1. Ca2YFe3O8 (P4/mmm): r²SCAN net moment 0.0 μB/atom
2. siderite (FeCO3) (R-3c): PBE density of states within about 0.2 eV of the Fermi level 0.883 states/eV per atom, spin polarisation near the Fermi level -100 %, largest spin moment on one atom 3.515 μB; vs experiment: ordered moment 5 μB (calcite type, for Fe, neutron diffraction)
3. CoPd (P-6m2): SevenNet-0 (machine-learned potential) volume 14 Å³/atom
4. Mn$_{2}$Ti$_{4}$O$_{9}$F$_{2}$ (C2/m): PBE+U lattice constant a 15.15 Å, lattice constant b 3.644 Å, lattice constant c 10.15 Å, β of the conventional cell 130.8 °
5. GeSiO$_{4}$ (Cmmm), +0.8% uniaxial deformation along [100]: PBE hole mass (harmonic mean over directions) 1.294 m_e
6. A15 Mo3Pt (Pm-3n): PBEsol volume 15 Å³/atom; vs experiment: volume 15.50 Å³/atom (diffraction)
7. Sc$_{2}$GaAlO$_{6}$ (Cm): LAK (remark: doubtful) hole mass (harmonic mean over directions) 6.223 m_e
8. InAlO3 (R-3c): mBJ mean electron mass 0.36 m_e
9. MgZnF$_{4}$ (Cmmm), [010], [001] shear strain component = +3%: PBE (remark: without LO-TO splitting) top optical phonon 492 cm-1
10. scheelite-type hafnium germanate, -1% uniaxial deformation along [100]: PBE (remark: doubtful) hole mass (harmonic mean over directions) 1.369 m_e
11. InHgO (Cmme), at 9 GPa: WC (remark: doubtful) density of states within about 0.4 eV of the Fermi level 0.341 states/eV per atom
12. ReMo$_{3}$Se$_{8}$ (Imm2): GFN1-xTB (tight binding) (remark: doubtful: it relaxed to a cell whose proportions differ from the given one's by over 8%) density of states within about 0.4 eV of the Fermi level 0.258 states/eV per atom
13. hcp elemental lithium (P6$_{3}$/mmc): MEAM (force field) volume 21 Å³/atom; vs experiment: volume 21.34 Å³/atom (78 K, diffraction)
14. perovskite-type GdRh$_{3}$B: MACE-MPA-0 (machine-learned potential) volume 15 Å³/atom; vs experiment: volume 14.64 Å³/atom (diffraction)
15. Bi$_{2}$RuAlO$_{6}$ (C2/m), at 3 GPa: r²SCAN (remark: doubtful) density of states within about 0.2 eV of the Fermi level 0.189 states/eV per atom, spin polarisation near the Fermi level -89.24 %, largest spin moment on one atom 0.772 μB
16. dicesium telluride (Fm-3m): LDA volume 54 Å³/atom